First-principles data

We ran r2SCAN+rVV10, Reuss's bound at 300 K on Al2Ca3Na2F14 (I213, cubic) and found that its bulk modulus in the Reuss approximation at T = 300 K from the r2SCAN meta-GGA is 60.0 GPa. We ran r2SCAN, Reuss's bound at 300 K on Zr2InN (P63/mmc) and found that its bulk modulus in the Reuss approximation at T = 300 K from the r2SCAN meta-GGA is 136.7 GPa. We ran r2SCAN, Reuss's bound at 300 K on NbScC2 (R-3m, rhombohedral) and found that its bulk modulus in the Reuss approximation at T = 300 K from the r2SCAN meta-GGA is 225.9 GPa. When CdBeSe2 (Pna21) is calculated with r2SCAN+rVV10, Reuss's bound at 300 K, the bulk modulus in the Reuss approximation at T = 300 K from the r2SCAN meta-GGA is 63.6 GPa. When B2 NiAl (Pm-3m) is calculated with r2SCAN, Reuss's bound at 300 K, the bulk modulus in the Reuss approximation at T = 300 K from the r2SCAN meta-GGA is 168.3 GPa. In experiments on NiAl (Pm-3m), the bulk modulus is 158 GPa. We ran r2SCAN, Reuss's bound at 300 K on wolframite indium niobate and found that its bulk modulus in the Reuss approximation at T = 300 K from the r2SCAN meta-GGA is 177.4 GPa. When InNbO4 (P2/c) is measured, the bulk modulus is 179 GPa (wolframite). We ran r2SCAN, Reuss's bound at 300 K on Ti2SiN (P63/mmc, hexagonal) and found that its bulk modulus in the Reuss approximation at T = 300 K from the r2SCAN meta-GGA is 180.3 GPa. We ran r2SCAN+rVV10, Reuss's bound at 300 K on Bi4Ba10O3 (I4/mmm, tetragonal) and found that its bulk modulus in the Reuss approximation at T = 300 K from the r2SCAN meta-GGA is 35.9 GPa. When NiTiAs2 (Pnma, orthorhombic) is calculated with r2SCAN, Reuss's bound at 300 K, the bulk modulus in the Reuss approximation at T = 300 K from the r2SCAN meta-GGA is 122.7 GPa. When Al8Fe4La (I4/mmm, tetragonal) is calculated with r2SCAN, Reuss's bound at 300 K, the bulk modulus in the Reuss approximation at T = 300 K from the r2SCAN meta-GGA is 101.4 GPa. We ran r2SCAN, Reuss's bound at 300 K on CrB-type niobium monoboride (Cmcm, orthorhombic) and found that its bulk modulus in the Reuss approximation at T = 300 K from the r2SCAN meta-GGA is 264.1 GPa. We ran r2SCAN, Reuss's bound at 300 K on Sc5Hf3N8 (R-3m) and found that its bulk modulus in the Reuss approximation at T = 300 K from the r2SCAN meta-GGA is 227.9 GPa. We ran r2SCAN, Reuss's bound at 300 K on Ca8Y7Bi8GaSe32 (Cm) and found that its bulk modulus in the Reuss approximation at T = 300 K from the r2SCAN meta-GGA is 36.4 GPa. We ran r2SCAN, Reuss's bound at 300 K on MoMg3O6 (R3, rhombohedral) and found that its bulk modulus in the Reuss approximation at T = 300 K from the r2SCAN meta-GGA is 140.2 GPa. When BiIn16As15 (I-43m, cubic) is calculated with r2SCAN+rVV10, Reuss's bound at 300 K, the bulk modulus in the Reuss approximation at T = 300 K from the r2SCAN meta-GGA is 56.9 GPa. When Sc2TeSe (R3m) is calculated with r2SCAN, Reuss's bound at 300 K, the bulk modulus in the Reuss approximation at T = 300 K from the r2SCAN meta-GGA is 73.6 GPa. We ran r2SCAN, Reuss's bound at 300 K on barium tetragermanate (P321, trigonal) and found that its bulk modulus in the Reuss approximation at T = 300 K from the r2SCAN meta-GGA is 96.2 GPa. When Sc5Pd2Ga5 (Immm) is calculated with r2SCAN, Reuss's bound at 300 K, the bulk modulus in the Reuss approximation at T = 300 K from the r2SCAN meta-GGA is 92.4 GPa. When RhRu2 (Cmcm, orthorhombic) is calculated with r2SCAN, Reuss's bound at 300 K, the bulk modulus in the Reuss approximation at T = 300 K from the r2SCAN meta-GGA is 307.1 GPa. We ran r2SCAN, Reuss's bound at 300 K on LiNbO3-type zinc metastannate (R3c, rhombohedral) and found that its bulk modulus in the Reuss approximation at T = 300 K from the r2SCAN meta-GGA is 185.3 GPa. When Ge2SiO6 (Ibam, orthorhombic) is calculated with r2SCAN, Reuss's bound at 300 K, the bulk modulus in the Reuss approximation at T = 300 K from the r2SCAN meta-GGA is 28.8 GPa. We ran r2SCAN, Reuss's bound at 300 K on CoMn (Pm-3m, cubic) and found that its bulk modulus in the Reuss approximation at T = 300 K from the r2SCAN meta-GGA is 193.6 GPa. When pyroxene-type GaBiO3 is calculated with r2SCAN, Reuss's bound at 300 K, the bulk modulus in the Reuss approximation at T = 300 K from the r2SCAN meta-GGA is 85.9 GPa. We ran r2SCAN+rVV10, Reuss's bound at 300 K on cubic Laves phase lanthanum dialuminide (Fd-3m, cubic) and found that its bulk modulus in the Reuss approximation at T = 300 K from the r2SCAN meta-GGA is 68.8 GPa. In the lab, it shows a bulk modulus of 69 GPa.